RS-DDH predicts that HgCl2 (Pnma) ((100)-plane biaxial strain: +4.5%, cell clamped out of plane) has a calculated band gap of 5.8 eV. Experiment gives unstrained HgCl2 (Pnma) an optical gap of 4.45 eV (300 K, optical absorption edge).

HSE06 hybrid DFT gives černýite (Cu2CdSnS4) ([110] axis strained uniaxially by -0.5%) a calculated band gap of 1.3 eV. Experimentally, unstrained Cu2CdSnS4 (I-42m) has a band gap of 1.45 eV.